formula; symmetry; case; functional; remark; result; experiment
Hf₂ZrS₂Se₄; -; sheet, +2.25% in-plane uniaxial strain perpendicular to the shortest lattice vector, other dimensions fixed; HSE06@PBE; -; VBM depth below vacuum 6.3 eV; -
orthorhombic SiS2; Ibam; -; PBEsol+D3(BJ); doubtful: it relaxed to a cell whose proportions differ from the given one's by over 8%; cell volume per atom 22 Å^3/atom; volume 24.65 Å³/atom (diffraction)